DFT results

compound & space group & case & method & remark & result & measured \\
\hline
cubic rubidium cadmium fluoride & Pm-3m & substitutional strontium on the rubidium site, on 1 of 8 sublattice sites & DFT (PBE) & - & theoretical largest spacing between adjacent energy levels near the Fermi level 3.021 eV; theoretical occupied-unoccupied gap 0.000 eV & - \\
Li2CdSnS4 & Pmn21 & As substituting for S (site 2 of 3), 1 in 16 & PBEsol+D3 & doubtful & theoretical largest spacing between adjacent energy levels near the Fermi level 0.751 eV & undoped Li2CdSnS4 (Pmn21): band gap 3.26 eV (powder, diffuse reflectance) \\
W$_3$MoS$_8$ & Imm2 & - & r²SCAN+rVV10 & - & theoretical largest spacing between adjacent energy levels near the Fermi level 0.939 eV; theoretical occupied-unoccupied gap 0.939 eV & Mo0.25W0.75S2 (alloy, P63/mmc): band gap 2.27 eV (1 layer, 300 K, scanning tunnelling spectroscopy) \\
H4FeMnO4 & P2/m & - & r²SCAN+rVV10 & not the ground state; doubtful & theoretical largest spacing between adjacent energy levels near the Fermi level 0.661 eV & - \\
TiZr$_2$HfO$_8$ & P2 & substitutional sulfur on the oxygen site (site 2 of 4), on 1 of 32 sublattice sites & r2SCAN meta-GGA & - & theoretical largest spacing between adjacent energy levels near the Fermi level 2.835 eV; theoretical occupied-unoccupied gap 2.835 eV & - \\
SnSi$_9$ & I-4m2 & substitutional bismuth on the tin site, on 1 of 5 sublattice sites & optB88-vdW & - & theoretical largest spacing between adjacent energy levels near the Fermi level 0.396 eV; theoretical occupied-unoccupied gap 0.000 eV & - \\
Mn$_2$SeTe & Cm & neutral tellurium vacancy, supercell size: 32 atoms & DFT-LDA & - & theoretical largest spacing between adjacent energy levels near the Fermi level 0.661 eV; theoretical occupied-unoccupied gap 0.661 eV & Mn2SeTe (alloy, P63mc): band gap 2.7 eV (film, UV-visible optical transmission) \\
Bi5SbSeTe8 & - & sheet & PBE+D3(BJ) & - & theoretical largest spacing between adjacent energy levels near the Fermi level 0.802 eV; theoretical occupied-unoccupied gap 0.802 eV & - \\
Al$_4$TeSe$_2$S & P3m1 & neutral sulfur vacancy, supercell size: 32 atoms & PBE+D3(BJ) & - & theoretical largest spacing between adjacent energy levels near the Fermi level 0.333 eV; theoretical occupied-unoccupied gap 0.333 eV & - \\
niobium tetrabromide & C2/m & substitutional tellurium on the bromine site (site 3 of 3), 4.17% Te doping & rev-vdW-DF2 & - & theoretical largest spacing between adjacent energy levels near the Fermi level 0.655 eV; theoretical occupied-unoccupied gap 0.000 eV & - \\
InB$_5$N$_6$ & Cm & substitutional carbon on the nitrogen site (site 4 of 4), 5.56% C doping & HSE06@PBE & doubtful & theoretical largest spacing between adjacent energy levels near the Fermi level 1.423 eV & - \\
InAlP2 & I-4m2 & - & LAK & - & theoretical largest spacing between adjacent energy levels near the Fermi level 1.966 eV; theoretical occupied-unoccupied gap 1.966 eV & Al0.5In0.5P (alloy, F-43m): smallest direct gap 2.61 eV (film, 6e+17 carriers per cm³, p-type cladding layer in laser structure, photoreflectance) \\
WSSe & P-6m2 & - & PBE+D3(BJ) & - & theoretical largest spacing between adjacent energy levels near the Fermi level 0.856 eV; theoretical occupied-unoccupied gap 0.856 eV & WSSe (P3m1): optical gap 1.89 eV (film, 1 layer, 4 K, reflectance contrast and photoluminescence) \\
platinum diselenide & - & neutral platinum vacancy in a sheet, supercell size: 36 atoms & GFN1-xTB (tight binding) & - & theoretical largest spacing between adjacent energy levels near the Fermi level 0.574 eV; theoretical occupied-unoccupied gap 0.574 eV & - \\
Zn$_2$Cd$_2$S$_3$Se & Pm & - & DFT-LDA & - & theoretical largest spacing between adjacent energy levels near the Fermi level 1.171 eV; theoretical occupied-unoccupied gap 1.171 eV & - \\
HgCd$_7$Se$_6$Te$_2$ & Amm2 & neutral tellurium antisite on the cadmium site (site 4 of 4), supercell size: 32 atoms & r²SCAN+D3(BJ)-ATM & - & theoretical largest spacing between adjacent energy levels near the Fermi level 0.485 eV; theoretical occupied-unoccupied gap 0.485 eV & - \\
SSeTe2W2 & P3m1, no. 156 & - & DFT-LDA & - & theoretical largest spacing between adjacent energy levels near the Fermi level 0.465 eV; theoretical occupied-unoccupied gap 0.465 eV & - \\
ZrHf$_3$O$_8$ & I-42m & substitutional silicon on the hafnium site (site 2 of 2), on 1 of 6 sublattice sites & LAK & - & theoretical largest spacing between adjacent energy levels near the Fermi level 4.599 eV; theoretical occupied-unoccupied gap 4.599 eV & - \\
cesium hafnium chloride & Fm-3m & substitutional tellurium on the chlorine site, on 1 of 24 sublattice sites & DFT (PBE) & - & theoretical largest spacing between adjacent energy levels near the Fermi level 2.354 eV; theoretical occupied-unoccupied gap 0.000 eV & undoped Cs2HfCl6 (Fm-3m): optical gap 5.6 eV (powder, photoluminescence excitation maximum of the intrinsic 375 nm emission) \\
chalcopyrite-type zinc germanium phosphide & - & - & HSE06@PBE & - & theoretical largest spacing between adjacent energy levels near the Fermi level 1.873 eV; theoretical occupied-unoccupied gap 1.873 eV & band gap 2.1 eV (chalcopyrite) \\
hexagonal La2O3 & P-3m1 & P substituting for O (4-fold site), 11.1% P & HSE06+D4 & - & theoretical largest spacing between adjacent energy levels near the Fermi level 2.805 eV; theoretical occupied-unoccupied gap 0.000 eV; total spin magnetic moment of the cell 1 μ_B; maximum site-projected spin moment 0.517 μ_B & undoped La2O3 (P-3m1): band gap 5.5 eV (optical edge) \\
cadmium orthotellurate & P2$_1$/c & - & mBJ & - & theoretical largest spacing between adjacent energy levels near the Fermi level 2.715 eV; theoretical occupied-unoccupied gap 2.715 eV & - \\
SnSiO$_4$ & Cmmm & neutral oxygen vacancy (3-fold site), supercell size: 24 atoms & PBE+D3 & - & theoretical largest spacing between adjacent energy levels near the Fermi level 2.105 eV; theoretical occupied-unoccupied gap 2.105 eV & - \\
Zn$_3$MgO$_4$ & P3m1 & at a (0001) biaxial strain of -2% & HSE06@PBE & - & theoretical largest spacing between adjacent energy levels near the Fermi level 3.006 eV; theoretical occupied-unoccupied gap 3.006 eV & Mg0.25Zn0.75O (alloy, wurtzite, P63mc): band gap 3.8 eV (film, 300 K, optical absorption) \\
Sc$_2$Ge$_2$Te$_5$ & P-3m1 & neutral hydrogen in an interstitial position, supercell size: 36 atoms & HSE06 hybrid DFT & - & theoretical largest spacing between adjacent energy levels near the Fermi level 0.890 eV; theoretical occupied-unoccupied gap 0.890 eV; total spin magnetic moment of the cell 1 μ_B; maximum site-projected spin moment 0.305 μ_B & - \\
Sc3AlN4 & R-3m & Hg substituting for Al, 1 in 4 & HSE06 hybrid DFT & - & theoretical largest spacing between adjacent energy levels near the Fermi level 0.669 eV; theoretical occupied-unoccupied gap 0.000 eV; total spin magnetic moment of the cell 0.998 μ_B; maximum site-projected spin moment 0.107 μ_B & - \\
Cd$_4$Se$_2$STe & Pmm2 & - & mBJ & - & theoretical largest spacing between adjacent energy levels near the Fermi level 1.603 eV; theoretical occupied-unoccupied gap 1.603 eV & - \\
ZnCdTe$_2$ & P3m1 & substitutional arsenic on the tellurium site (next to 1 Cd and 3 Zn), 12.5% As doping & r2SCAN meta-GGA & - & theoretical largest spacing between adjacent energy levels near the Fermi level 1.227 eV; theoretical occupied-unoccupied gap 0.000 eV & - \\
SnSi$_4$C$_5$ & P3m1 & - & SCAN & - & theoretical largest spacing between adjacent energy levels near the Fermi level 1.125 eV; theoretical occupied-unoccupied gap 1.125 eV & - \\
arsenic triselenide & C2/m & neutral selenium vacancy (site 1 of 3), supercell size: 30 atoms & HSE06 hybrid DFT & doubtful & theoretical largest spacing between adjacent energy levels near the Fermi level 1.123 eV; theoretical occupied-unoccupied gap 1.123 eV & undoped As2Se3 (amorphous): optical gap 1.76 eV (298 K, Tauc gap) \\
Al8Se7S & Pm & I substituting for Se (site 5 of 7), 1 in 14 & DFT-LDA & doubtful: the moment doesn't fit the electron count, so bands are partly filled on this k-mesh & theoretical largest spacing between adjacent energy levels near the Fermi level 0.571 eV; theoretical occupied-unoccupied gap 0.000 eV & - \\
Al$_2$Mg$_3$N$_4$ & C2/c & substitutional sodium on the magnesium site (12-fold site), 16.7% Na doping & DFT (PBE) & - & theoretical largest spacing between adjacent energy levels near the Fermi level 2.747 eV; theoretical occupied-unoccupied gap 0.000 eV & - \\